Computed values

hybrid DFT (HSE06) predicts that NaAg₂AlCl₆ (R3) (+0.8% (10-10) biaxial strain) has a calculated smallest direct gap of 4.370 eV.
RPA@PBEsol predicts that MnRh (Pm-3m) (remark: doubtful: it includes the strain energy of another functional's geometry) has a formation energy from the elements of -0.3 eV per atom.
DFT-PBEsol predicts that RbMnCl₃ (rubidium trichloromanganate) (P4/mbm) (spiral magnetic structure, 120° turn angle) has a maximum site-projected spin moment of 4.403 Bohr magnetons and an energy relative to the ferromagnetically initialized state of -39.10 meV per Mn atom. In experiments on RbMnCl3 (phase not stated), the ordered moment is 4.2 μB (for Mn, 4.2 K, from (102) magnetic line, neutron diffraction).
revTPSS gives NiZn₂In (P6₃/mmc) (in the unit cell of NiZn₂Al) a calculated band gap of 0.0 eV.
vdW-DF2 predicts that V2Se3 (C2/m) has a calculated band gap of 0.0 eV.
SCAN predicts that Sc₂SbS (R-3m) has a density of electronic states g(E) within roughly 0.2 eV on either side of the Fermi level of 0.453 states/eV per atom and a ⟨vF⟩ of 4.877 10⁵ m/s.
DFT-PBEsol gives CaBeAsH (P3m1) (in the unit cell of CaBePH) a bulk modulus B of 90 GPa.
DFT (r2SCAN) predicts that CoNiSi (Pnma) (P = 20 GPa) has a unit-cell edge length a of 4.769 Å, a lattice constant b of 3.585 Å, a lattice parameter c of 6.840 Å, a density of 8.278 g/cc, an average nearest-neighbor distance of 2.239 Å and a minimum first-shell distance around Co of 2.246 Å. In experiments on CoNiSi (Pnma), a = 4.964 Å (powder, Guinier X-ray diffraction, on the paper's own axes).
hybrid DFT (HSE06) predicts that Cd₃GeS₃Te (Amm2) has an average volume per atom of 26 Å3/atom.
DFT-PBEsol predicts that In₅AlN₃P₃ (P3m1) has an average volume per atom of 19 Å3/atom.
SCAN+rVV10 gives Au₃AgIn₅ (I-4m2) a calculated band gap of 0.0 eV.
DFT (r2SCAN) predicts that Sc₄Pt₂PdLi (R-3m) has a formation energy from the elements of -1.0 eV per atom.